ScBi2O4Br in P4/mmm was studied in r2SCAN meta-GGA, where its average volume per atom equals 16.5 A^3/atom.
Na₂CsI₃ in P3̄m1 was studied in rSCAN, where its average volume per atom equals 40.7 A^3/atom.
Al₃P₂As in I4̄m2 (+1.5% biaxial strain parallel to (001)) was studied in Hartree-Fock, where its average volume per atom equals 22.1 A^3/atom.
NbNi4 in I4/m was studied in rev-vdW-DF2, where its average volume per atom equals 11.9 A^3/atom.
MoTi₅ in P3̄m1 was studied in EAM (force field), where its average volume per atom equals 17.4 A^3/atom.
Cs4TlF5 in I4 was studied in WC, where its average volume per atom equals 25.4 A^3/atom.
Within TM, HgYCsF₆ in P312 (uniaxial strain ε = +1% along [0001]) is found to have an average volume per atom of 22.0 A^3/atom.
PtRh in Pm3̄m was studied in HSE06 hybrid DFT, where its average volume per atom equals 14.6 A^3/atom.
Within PET-OMat-S (machine-learned potential), GaV₂N in R3̄m is found to have an average volume per atom of 12.1 A^3/atom.
Within SOGGA, CuRu₂Nb in P4/mmm is found to have an average volume per atom of 13.7 A^3/atom.
Within PET-OMAD-S+D3(BJ) (machine-learned potential), ZrS2 in R-3m is found to have an average volume per atom of 20.6 A^3/atom.
Within vdW-DF3-opt1, Zn2CdTe3 in Cmc21 is found to have an average volume per atom of 30.2 A^3/atom.
WScMgO₄ in Imma was studied in r2SCAN meta-GGA, where its average volume per atom equals 11.4 A^3/atom.
InPdHf in Cmcm was studied in MACE-MPA-0 (machine-learned potential), where its average volume per atom equals 19.2 A^3/atom.
In3AlSb3As in Cm (-0.5% uniaxial strain along [100]) was studied in DFT-LDA, where its average volume per atom equals 30.6 A^3/atom.
CoLaC₂ in Amm2 was studied in DFT-LDA, where its average volume per atom equals 13.0 A^3/atom.
LaYPd2 in Fm-3m was studied in DFT (PBEsol), where its average volume per atom equals 22.3 A^3/atom.
Within HSE06 hybrid DFT, VCrPt4 in Pmmm (remark: doubtful: the cells may be in different spin or electronic states, so their differences needn't come from the stated change) is found to have an average volume per atom of 14.8 A^3/atom.
Within r2SCAN meta-GGA, ZrCuGa2 in P4/nmm is found to have an average volume per atom of 16.5 A^3/atom.
BiRh₄Mn₄Sb₃ in P4̄3m was studied in r2SCAN meta-GGA, where its average volume per atom equals 19.3 A^3/atom.
Ga5AlPSb5 in P3m1 was studied in r2SCAN+SOC, where its average volume per atom equals 27.5 A^3/atom.
Na₂CsAs in R3̄m was studied in DFT-LDA, where its average volume per atom equals 30.5 A^3/atom.
ordered Cd₀.₇₅Zn₀.₂₅Te₀.₇₅S₀.₂₅ in Pmm2 (uniaxial strain ε = -1% along [001]) was studied in Stillinger-Weber (force field), where its average volume per atom equals 29.9 A^3/atom.
Ni3AuIn4 in Im-3m was studied in MACE-MPA-0 (machine-learned potential), where its average volume per atom equals 17.1 A^3/atom.
Ga₂Mn₂LaC in P4/mmm was studied in DFT (PBEsol), where its average volume per atom equals 14.5 A^3/atom.
La3MoO6 in R-3 was studied in DFT (PBEsol) (remark: not the ground state), where its average volume per atom equals 15.7 A^3/atom.
Within DFT (PBEsol), HgCdZn2Te4 in P-4m2 is found to have an average volume per atom of 31.0 A^3/atom.
Within HSE06 hybrid DFT, TiSi2 in P6422 is found to have an average volume per atom of 13.9 A^3/atom. Experimentally, TiSi2 (Fddd) has a volume of 14.14 Å³/atom (diffraction).
TlIn₂RbSe₄ in P6̄m2 (-2% biaxial strain parallel to (101̄0)) was studied in DFT (PBEsol), where its average volume per atom equals 26.5 A^3/atom.
Within r2SCAN+rVV10, TiNiCuAl in P63mc is found to have an average volume per atom of 13.3 A^3/atom.
Within HISS, Hg3ZnS3Te in R3m is found to have an average volume per atom of 26.0 A^3/atom.
Within DFT-LDA, PbO in Fm-3m is found to have an average volume per atom of 17.1 A^3/atom. Measurements on PbO (P4/nmm) find a volume of 19.68 Å³/atom (77 K, diffraction).